r2SCAN+U+rVV10 predicts that As2 Mg5 O10 [P-1, #2] (no spin) has a volume of 11.3 Å³ per atom. r2SCANh gives Ca3 O7 Sn2 [Cmc2_1, #36] a volume of 12.9 Å³ per atom. DFT-r2SCAN gives HfTiO4 [P-421m] a volume of 11.5 Å³ per atom. r2SCAN+U gives Ca1 O9 V4 [P4/n, #85] a volume of 12.3 Å³ per atom. Experimentally, it has a volume of 12.42 Å³/atom (diffraction). DFT-r2SCAN predicts that layered LiCoO2 [R-3m] has a volume of 7.9 Å³ per atom. As measured, it has a volume of 8.06 Å³/atom (diffraction). r2SCAN+rVV10 predicts that C2H9P2O6N [P-1, #2] has a volume of 8.7 Å³ per atom. When C2H9P2O6N (P-1) is measured, the volume is 9.01 Å³/atom (296 K, diffraction). DFT-r2SCAN predicts that H9 K1 Mg3 Rb2 [P6_3/mmc, #194] has a volume of 13.9 Å³ per atom. vdW-DF3-opt2 predicts that 1T-TiTe2 [P-3m1, #164] has a volume of 26.3 Å³ per atom. When it is measured, the volume is 26.76 Å³/atom (diffraction). DFT-r2SCAN gives A-type Y2O3 a volume of 13.5 Å³ per atom. Measurements on Y2O3 (Ia-3) find a volume of 14.87 Å³/atom (diffraction). DFT-r2SCAN gives Fe7Ge [R-3m] a volume of 11.9 Å³ per atom. DFT-r2SCAN gives Ir2 Sc1 Si2 [I4/mmm, #139] a volume of 15.6 Å³ per atom. r2SCAN+rVV10 predicts that Al5 Sb3 Te3 [Pmm2, #25] has a volume of 30.6 Å³ per atom. DFT-r2SCAN gives Rb1 Te2 Y1 [P6_3/mmc, #194] a volume of 37.6 Å³ per atom. r2SCAN+rVV10 gives Al1 Na1 Te2 [I4/mcm, #140] a volume of 28.7 Å³ per atom. DFT-r2SCAN predicts that Ba6 Br1 H2 N3 [P-3m1, #164] has a volume of 25.8 Å³ per atom. DFT-r2SCAN gives Cu1 Ga1 Zr1 [P6_3/mmc, #194] a volume of 16.5 Å³ per atom. DFT-r2SCAN predicts that Ta5Sn [Cmmm] has a volume of 18.4 Å³ per atom. DFT-r2SCAN gives B2O3-I a volume of 9.2 Å³ per atom. When it is measured, the volume is 9.05 Å³/atom (diffraction). DFT-r2SCAN gives Be1 O2 Zn1 [Pna2_1, #33] a volume of 9.0 Å³ per atom. DFT-HSE06 gives orthorhombic perovskite LaYO3 a volume of 15.2 Å³ per atom. DFT-r2SCAN predicts that antiperovskite Ti3InN has a volume of 14.8 Å³ per atom. DFT-r2SCAN gives Co2 I1 Lu2 [P6_3/mmc, #194] a volume of 22.3 Å³ per atom. r2SCAN+U gives CuMg9O10 [C2/m] a volume of 9.3 Å³ per atom. DFT-r2SCAN predicts that Be1 Ge1 Li2 Se4 [I-4, #82] has a volume of 21.6 Å³ per atom. DFT-r2SCAN gives diamond cubic Si [Fd-3m] a volume of 20.2 Å³ per atom. In the lab, it shows a volume of 20.02 Å³/atom (298 K, diffraction). DFT-r2SCAN gives LiY2TlO [P4/mmm] a volume of 19.4 Å³ per atom. r2SCAN+rVV10 gives zinc blende BeTe a volume of 22.4 Å³ per atom. DFT-r2SCAN gives Co2 Ga3 Li3 [P-62m, #189] a volume of 13.5 Å³ per atom. DFT-r2SCAN predicts that La1 Pt1 Si2 [Cmcm, #63] has a volume of 19.7 Å³ per atom. r2SCANh predicts that Ba1 O1 Se1 Zn1 [Cmcm, #63] has a volume of 20.9 Å³ per atom. r2SCANh predicts that As1 Be1 Na1 O4 [I-4, #82] has a volume of 12.0 Å³ per atom. DFT-r2SCAN gives Cd3 K1 Rh1 [Imma, #74] a volume of 27.6 Å³ per atom.